Computed values

AgW3 (space group Pm-3m) by PBEsol → cell volume per atom 16 Å^3/atom
Al2In3P5 (space group Imm2) by PET-MAD-S 1.6 (machine-learned potential) → cell volume per atom 23 Å^3/atom
Zn4Sn2SiGeN8 (space group P1) by r²SCAN → cell volume per atom 12 Å^3/atom
Mg2PtSi (space group P6_3/mmc) by PET-OMat-S (machine-learned potential) → cell volume per atom 17 Å^3/atom [measured: volume = 16.73 Å³/atom (diffraction)]
Al2As3In3P2 (space group R3m) by PBEsol → cell volume per atom 25 Å^3/atom
Pb2SSe (space group P4/mmm) by PBEsol → cell volume per atom 27 Å^3/atom
chromium monosilicide (space group P6_3/mmc) by PBE → cell volume per atom 17 Å^3/atom [measured: CrSi (P213): volume = 12.33 Å³/atom (diffraction)]
Br2Cl3Cs2IPb2 (space group Fmmm) by SevenNet-0 (machine-learned potential) → cell volume per atom 42 Å^3/atom
MoReS2Sb (space group Pm) by PBEsol → cell volume per atom 18 Å^3/atom
O8Sn3Ti (space group C222) by PBE → cell volume per atom 14 Å^3/atom
Cl6K5Rb (space group C2/m) by PBEsol → cell volume per atom 31 Å^3/atom
C4Si3Sn (space group Amm2) by GFN1-xTB (tight binding) → cell volume per atom 12 Å^3/atom
CoRuSi2 (space group P4/mmm) by PBE → cell volume per atom 12 Å^3/atom
AlIn3 (space group I4/mmm) by PET-OMAD-S (machine-learned potential) (remark: doubtful: it relaxed to a cell whose proportions differ from the given one's by over 8%) → cell volume per atom 24 Å^3/atom
Hf2P2S (space group P-3m1) by PBE → cell volume per atom 19 Å^3/atom
TiNiSi (space group F-43m) by PBEsol → cell volume per atom 14 Å^3/atom [measured: TiNiSi (Pnma): volume = 13.19 Å³/atom (diffraction)]
Hg4Se3Te (space group P-43m) by PBE → cell volume per atom 32 Å^3/atom
bismuth selenoiodide (space group Pnma) by PBE → cell volume per atom 38 Å^3/atom [measured: volume = 32.34 Å³/atom (293 K, diffraction)]
Ca4SeS3 (space group Pm-3m) by PET-MAD-S 1.6+D3(BJ) (machine-learned potential) → cell volume per atom 24 Å^3/atom
AlGa3O6 (space group Cm) by SevenNet-0 (machine-learned potential) → cell volume per atom 11 Å^3/atom
In3NP2 (space group P3m1) by PET-OMAD-S (machine-learned potential) → cell volume per atom 22 Å^3/atom
C3Ge5 (space group P-43m) by revPBE → cell volume per atom 15 Å^3/atom
Cs2Rb (space group Fmmm) by PBEsol → cell volume per atom 100 Å^3/atom
AgCuIn4 (space group I422) by r²SCAN → cell volume per atom 21 Å^3/atom
AlGaIn2Se2Te2 (space group C2) by AM05 → cell volume per atom 28 Å^3/atom
hexagonal Ni3Sn by PET-MAD-S 1.6 (machine-learned potential) → cell volume per atom 13 Å^3/atom [measured: volume = 12.89 Å³/atom (diffraction)]
AsIn4P2Sb (space group P-42m) by PET-MAD-S 1.6 (machine-learned potential) → cell volume per atom 29 Å^3/atom
NbTi3 (space group I4/mmm) by PET-OMAD-S (machine-learned potential) → cell volume per atom 17 Å^3/atom
CHfNNb (space group P4/mmm) by PBEsol → cell volume per atom 11 Å^3/atom
Al2In2AsSb3 (space group Cmm2) by PET-OMat-S (machine-learned potential) → cell volume per atom 31 Å^3/atom
L10 AuPd by PBE → cell volume per atom 17 Å^3/atom
Sc2AlN3 (space group I4/mmm) by revTPSS → cell volume per atom 11 Å^3/atom